Relaxed structures from a DFT study of interstitial Co in BaTiO3 (P4mm)

They can include metastable forms and reference structures, such as a clean host or a free molecule. Learned potentials proposed many of the starting structures, and made any amorphous part.

A periodic cell (Ba12CoO36Ti12, charge +1), relaxed in DD-RSH-CAM:
61
Lattice="-3.972 -7.944 -4.1134 3.972 -7.944 4.1134 -7.944 3.972 4.1134" pbc="T T T"
Ti -6.014 -5.949 -2.208
O -2.004 -11.895 -2.031
O -3.95 -9.891 -2.01
O -5.911 -7.942 -1.998
Co -3.96 -7.943 -2.045
O -2.015 -7.939 -2
O -7.92 -5.983 -2.022
O -3.963 -5.995 -1.991
O -2.012 -3.99 -2.03
Ba -7.976 -3.985 -0.061
Ba -0.07 -7.936 -0.03
Ba -3.995 -4.015 -0.022
O -1.994 -13.9 0.131
O -9.935 -5.963 0.117
O -1.992 -1.996 0.124
O -5.946 -9.913 0.167
O -1.995 -9.942 0.213
O -5.976 -5.956 0.216
O -1.991 -5.949 0.206
O -5.956 -2.015 0.155
Ba -3.985 -7.926 0.435
Ti -6.002 -9.94 1.937
Ti -9.953 -5.991 1.891
Ti -9.96 -1.982 1.9
Ti -6.02 -1.995 1.937
Ti -2.046 -2.011 1.913
Ti -1.988 -9.969 1.985
O 1.934 -7.945 2.026
Ti -6.048 -5.922 1.99
Ti -1.988 -5.932 1.991
O -5.946 -11.931 2.065
O -1.978 -11.95 2.13
O 0.005 -9.966 2.12
O -7.969 -5.944 2.119
O 0.019 -5.932 2.106
O -5.977 -3.96 2.141
O -1.961 -3.941 2.126
O -7.95 -1.985 2.086
O -3.936 -1.981 2.102
O -5.953 -0.002 2.082
O -3.965 -9.953 2.159
O -5.986 -7.952 2.16
O -1.958 -7.947 2.166
O -3.946 -5.926 2.173
Ba -7.988 -7.97 4.044
Ba -3.997 -3.967 4.04
Ba -7.981 0.013 4.04
Ba -0.001 -7.961 4.055
Ba -3.99 -7.947 4.097
Ba -0.012 -3.933 4.076
Ba -3.963 -0.007 4.059
O -5.991 -9.95 4.244
O -6.018 -5.977 4.228
O -1.951 -5.96 4.227
O -5.994 -1.956 4.214
Ti -6.04 -6 6.002
Ti -1.999 -6 6.002
Ti -6.032 -1.972 5.991
O -3.966 -6.001 6.137
O -3.985 -1.974 6.164
Ba -4.021 -3.998 7.785

A periodic cell (Ba12CoO36Ti12, charge +1, net moment 2 μB), relaxed in DD-RSH-CAM with forces of up to 0.12 eV/Å left:
61
Lattice="-3.972 -7.944 -4.1134 3.972 -7.944 4.1134 -7.944 3.972 4.1134" pbc="T T T"
Ti -6.038 -5.909 -2.209
O -2.002 -11.911 -2.02
O -3.966 -9.9 -2.019
O -5.921 -7.962 -2.001
O -2.011 -8.038 -1.97
Co -3.951 -7.926 -2.048
O -7.932 -5.971 -2.01
O -4.071 -5.989 -1.958
Ba -7.994 -3.97 -0.051
Ba -0.07 -7.943 -0.032
Ba -4.006 -4.022 -0.034
O -2.009 -13.896 0.129
O -9.931 -5.982 0.117
O -5.935 -2.016 0.137
O -1.992 -1.986 0.117
O -5.934 -9.91 0.19
O -2.009 -9.946 0.221
O -5.982 -5.968 0.228
O -2.001 -5.957 0.179
Ba -4.003 -7.937 0.513
Ti -9.913 -6.026 1.893
Ti -9.935 -1.975 1.924
Ti -6.022 -1.996 1.932
Ti -2.075 -2.043 1.906
Ti -1.986 -9.966 1.996
Ti -6.008 -9.943 1.989
O 1.946 -7.911 2.032
Ti -6.05 -5.911 2.006
Ti -1.986 -5.934 1.983
O -5.95 -11.932 2.075
O -1.999 -11.938 2.132
O 1.966 -11.825 2.08
O -0.011 -9.936 2.11
O -7.968 -5.969 2.123
O 0.011 -5.932 2.084
O -5.963 -3.979 2.132
O -1.966 -3.952 2.111
O -7.857 -1.974 2.083
O -3.919 -1.996 2.105
O -5.928 0.015 2.07
O -3.96 -9.93 2.171
O -5.966 -7.951 2.172
O -1.975 -7.934 2.157
O -3.936 -5.945 2.167
Ba -3.994 -3.97 4.035
Ba -7.973 0.021 4.032
Ba -7.975 -7.99 4.056
Ba -3.992 -7.951 4.129
Ba -0.003 -7.954 4.054
Ba -0.025 -3.92 4.076
Ba -3.945 -0.022 4.054
O -6.007 -9.97 4.184
O -6.017 -5.955 4.207
O -1.941 -5.952 4.209
O -5.98 -1.951 4.206
Ti -6.055 -6.016 5.997
Ti -1.985 -6.007 5.991
Ti -6.04 -1.973 5.984
O -3.939 -5.971 6.13
O -3.987 -1.982 6.171
Ba -4.027 -4.004 7.715
